1. ZnHgCd3Se5 (space group Cm, #8): Stillinger-Weber (force field) bulk modulus B_0 56 GPa
2. α-Cr2O3, +0.5% biaxial strain in the (0001) plane: PBEsol+U net magnetic moment μ 0.00 μ_B/atom
3. ellisite (Tl3AsS3) (space group R3m), at 6 GPa: PET-OMAD-S (machine-learned potential) atomic volume 22.0 Å^3/atom [experiment: Tl3AsS3 (R3m) at ambient pressure: volume 26.41 Å³/atom (diffraction)]
4. Ga2NP (space group P3m1, #156): optB88-vdW density of states N(E) averaged over approximately E_F ± 0.2 eV 0.090 states/eV per atom
5. SbVAs2Cl2 (space group P-6m2, #187), on the lattice of SbVAs2Br2: LAK net magnetic moment μ 0.13 μ_B/atom
6. orthorhombic FeSe (space group Cmme, #67), +1.5% biaxial strain in the (001) plane: r2SCAN+rVV10 net magnetic moment μ 0.00 μ_B/atom
7. TiZrPbCaO6 (space group Pm, #6), +2% biaxial strain in the (010) plane: SCAN (remark: doubtful) electron effective mass 1.18 m0
8. Sc2InAlO6 (space group R3): DFT-PBEsol electron effective mass 0.49 m0
9. NiAs-type MgTe (space group P63/mmc, #194): DFT-PBEsol (remark: without LO-TO splitting) ω_max(Γ) 306 cm⁻¹
10. ReMoS3Se, freestanding sheet, -0.75% uniaxial strain along a shortest lattice vector: PET-OMat-S (machine-learned potential) energy relative to the unstrained structure 0.526 meV per atom, uniaxial membrane stress (negative in compression) -0.781 N/m
11. tetragonal LaOBiS2, +1.5% uniaxial strain along [110], other dimensions held: PET-MAD-S 1.6+D3(BJ) (machine-learned potential) (remark: without LO-TO splitting) ω_max(Γ) 492 cm⁻¹
12. As4Se4BrClI2, freestanding sheet, +1.5% uniaxial strain along a shortest lattice vector: HSEsol (remark: doubtful: the k-points may have missed a band edge, or a crossing of bands) calculated band gap 1.84 eV